trigonal ordered Ga<sub>0.5</sub>Al<sub>0.5</sub>Sb (space group P3m1) by HSE06@PBE → theoretical min. direct gap 0.852 eV
Fe2AsCl, sheet, +0.8% uniaxial strain along a shortest lattice vector by DFT-PBEsol → avg. NN distance r<sub>NN</sub> 2.402 Å, out-of-plane distance between the outermost atoms 3.417 Å, min. Fe–1NN distance 2.399 Å, maximum distance from Fe to its first-shell neighbors 2.412 Å, lateral strain ε<sub>lat</sub> (in-plane) -0.900 %
Cd2SSe (space group P63mc) by DFT-PBEsol (remark: without LO-TO splitting) → highest-frequency Γ mode without LO–TO splitting 288 1/cm
rhombohedral ordered In<sub>0.5</sub>Ga<sub>0.5</sub>N (space group R-3m) by DFT (LDA) (remark: doubtful: it includes the strain energy of another functional's geometry) → formation energy per atom -0.30 eV per atom
cubic ZnCuBe<sub>4</sub> (space group F-43m) by PET-OMat-S (machine-learned potential) → volume 9.4 Å³ per atom
Mg4Mn6O13 (space group I-43m) by PBE+U → a-axis lattice constant 8.725 Å
rhombohedral magnesium metasilicate (space group R32), -2.4% [1-100] uniaxial strain by DFT-PBE → electron band mass 0.38 m_0
trigonal ordered Ga<sub>0.5</sub>Al<sub>0.5</sub>N (space group P3m1), +1% (0001) biaxial strain by DFT-PBE → theoretical min. direct gap 2.531 eV
trigonal AlKSiO<sub>4</sub> (space group P31c), -2% (0001) biaxial strain by DFT-PBEsol → electron band mass 0.48 m_0
cubic CoPtW<sub>6</sub> (space group Pm-3) by EAM (force field) → lowest zone-center optical phonon frequency (negative if imaginary) 109.2 1/cm
cubic ordered Al<sub>0.75</sub>In<sub>0.25</sub>As (space group P-43m), -0.5% [110] uniaxial strain by DFT-PBE → theoretical VBM–CBM gap 1.14 eV
rhombohedral NaAsSSe (space group R3m), constrained to the NaSbSSe lattice by DFT-PBE → lowest zone-center optical phonon frequency (negative if imaginary) -87.84 1/cm, mean electronic dielectric constant ε<sub>∞</sub> 12.33, long-wavelength index of refraction (isotropic average) 3.511
Ga2AsSb (space group P3m1) by PET-OMat-S (machine-learned potential) → volume 26.9 Å³ per atom
tetragonal NbNO (space group I4<sub>1</sub>md), +1% [110] uniaxial strain by HSE06@PBE → theoretical min. direct gap 2.862 eV; vs experimental value: NbNO (P21/c): optical gap 2.1 eV (at an unstated temperature, on a film)
tetragonal ZrHfSr<sub>2</sub>O<sub>6</sub> (space group P4/mmm) by DFT-PBE → volume 14.4 Å³ per atom
rhombohedral Bi<sub>3</sub>SbS<sub>6</sub> (space group R-3m) by r2SCAN+D3(BJ) → theoretical VBM–CBM gap 0.58 eV